Computed values

lead(II) zirconate (PbZrO3) in P4mm
functional: DFT-PBEsol
remark: doubtful
volumetric mass density: 7.977 g/cm3
experiment: PbZrO3 (Pbam): density 8.3 g/cm³

GePdRuSi in Pmn21
functional: DFT-PBE
volumetric mass density: 8.582 g/cm3
nearest-neighbor distance averaged over all atoms: 2.459 angstrom
length of lattice vector a: 3.180 angstrom
b: 5.728 angstrom
cell length c: 6.548 angstrom
mean Ru-site bond distance (CN = 10): 2.711 angstrom

BaO6PbTi2 in Fm-3m
functional: DFT-PBEsol
volumetric mass density: 7.252 g/cm3
nearest-neighbor distance averaged over all atoms: 2.136 angstrom
length of lattice vector a: 7.890 angstrom
mean Pb-site bond distance (CN = 12): 2.789 angstrom

wurtzite BAs in P63mc
functional: DFT-PBEsol
remark: doubtful
volumetric mass density: 5.229 g/cm3
experiment: BAs (F-43m): density 5.22 g/cm³

Li2NiS4V in C2/m
functional: DFT-PBEsol
volumetric mass density: 3.557 g/cm3
nearest-neighbor distance averaged over all atoms: 2.355 angstrom
length of lattice vector a: 12.90 angstrom
b: 3.318 angstrom
cell length c: 6.109 angstrom
cell angle beta (conventional cell): 116.0 degrees

Co3NiSi4 in R3
functional: DFT-PBEsol
volumetric mass density: 6.719 g/cm3
nearest-neighbor distance averaged over all atoms: 2.313 angstrom
length of lattice vector a: 6.231 angstrom
cell length c: 7.669 angstrom
mean Ni-site bond distance (CN = 13): 2.526 angstrom

LuOs2Si2 in I4/mmm
functional: DFT-PBE
volumetric mass density: 12.27 g/cm3
nearest-neighbor distance averaged over all atoms: 2.549 angstrom
length of lattice vector a: 4.156 angstrom
cell length c: 9.583 angstrom
mean Lu-site bond distance (CN = 18): 3.220 angstrom
experiment: a = 4.12, c = 9.573 Å

ordered ZnS0.5Se0.5 in R-3m
functional: DFT-PBE
volumetric mass density: 5.607 g/cm3
nearest-neighbor distance averaged over all atoms: 2.595 angstrom
length of lattice vector a: 3.690 angstrom
cell length c: 18.22 angstrom
mean Zn-site bond distance (CN = 6): 2.617 angstrom

MoO6Re in P6/mmm
functional: DFT-PBE
volumetric mass density: 5.240 g/cm3
nearest-neighbor distance averaged over all atoms: 1.887 angstrom
length of lattice vector a: 7.392 angstrom
cell length c: 7.597 angstrom

calcium selenate (CaSeO4) in P6222
functional: DFT-PBEsol
volumetric mass density: 3.129 g/cm3
nearest-neighbor distance averaged over all atoms: 1.770 angstrom
length of lattice vector a: 7.151 angstrom
cell length c: 6.580 angstrom
experiment: CaSeO4 (tetragonal, I41/a): density 3.93 g/cm³

rutile TiO2 in P42/mnm
functional: DFT-PBEsol
volumetric mass density: 4.271 g/cm3
nearest-neighbor distance averaged over all atoms: 1.944 angstrom
length of lattice vector a: 4.594 angstrom
cell length c: 2.943 angstrom
mean Ti-site bond distance (CN = 6): 1.955 angstrom
experiment: density 4.26 g/cm³ (rutile, white pigment), a = 4.593 Å (rutile)

PPt3 in I-4
functional: DFT-PBE
volumetric mass density: 16.35 g/cm3
nearest-neighbor distance averaged over all atoms: 2.373 angstrom
length of lattice vector a: 11.57 angstrom
cell length c: 3.736 angstrom
avg. 1NN shell distance (Pt site): 2.962 angstrom

hafnium(IV) sulfide (HfS2) in P63mc
functional: PBE+D3(BJ)
volumetric mass density: 6.152 g/cm3
nearest-neighbor distance averaged over all atoms: 2.536 angstrom
length of lattice vector a: 3.602 angstrom
mean Hf-site bond distance (CN = 6): 2.536 angstrom
experiment: HfS2 (hexagonal, P-3m1): density 6.03 g/cm³ (theoretical density)

AgBiLi2 in F-43m, +1.5% strain applied along the [001] axis
functional: DFT-r2SCAN
volumetric mass density: 7.038 g/cm3
nearest-neighbor distance averaged over all atoms: 2.938 angstrom
minimum first-shell distance around Ag: 2.938 angstrom
first-shell Ag bond distance (max.): 2.938 angstrom
average transverse strain: -0.686 %

AlRuTaTi in P4mm
functional: DFT-r2SCAN
volumetric mass density: 9.314 g/cm3
nearest-neighbor distance averaged over all atoms: 2.701 angstrom
length of lattice vector a: 2.959 angstrom
cell length c: 7.266 angstrom
mean Al-site bond distance (CN = 14): 3.006 angstrom

indium metal (In) in Im-3m
functional: DFT-PBE
volumetric mass density: 6.834 g/cm3
nearest-neighbor distance averaged over all atoms: 3.309 angstrom
length of lattice vector a: 3.821 angstrom
mean In-site bond distance (CN = 8): 3.309 angstrom
experiment: In (distorted ccp, I4/mmm): density 7.31 g/cm³